DFT results

Within r²SCAN, a (211) slab of ZnSc₃O (space group Pm3̄m, No. 221) is found to have a surface energy of 1.65 J/m2. Within r²SCAN+U, orthorhombic MnNaO₂ is found to have a volume of 10.8 Å³/atom. When it is measured, the volume is 10.84 Å³/atom (diffraction). The (102) surface of AgC2O2 (space group P21/c) was studied in r²SCAN+rVV10, where its surface energy equals 0.39 J/m2. Within r²SCAN+rVV10, La₅P₄Te (space group Immm, No. 71) is found to have a spin polarisation of the current, negative for the minority spin of 0.00 %, a root-mean-square Fermi velocity of 6.11 10⁵ m/s, a lowest plasma frequency of any direction of 2.32 eV, a resistivity times mean free path of 40.4 10⁻¹⁶ Ω m², a resistivity times mean free path, along the best axis of 32.7 10⁻¹⁶ Ω m² and a resistivity times mean free path, along the worst axis of 56.4 10⁻¹⁶ Ω m². Ho₄AsS₃ (space group Pm3̄m, No. 221) was studied in Meep, on r²SCAN, where its wire-grid extinction ratio at 365 nm equals 8.4 dB and its wire-grid transmittance at 365 nm equals 74 %. Within HSE06, on the structure from r²SCANh, CsSbTeO₆ (space group Imma, No. 74) is found to have an electronic permittivity in HSE06 of 3.42. Mg4VO5 (space group I4/m) was studied in r²SCAN, where its magnetic moment equals 0.00 μB/atom. Li2BaSiS4 (space group I-42m) was studied in r²SCAN+rVV10, where its volume equals 21.7 Å³/atom.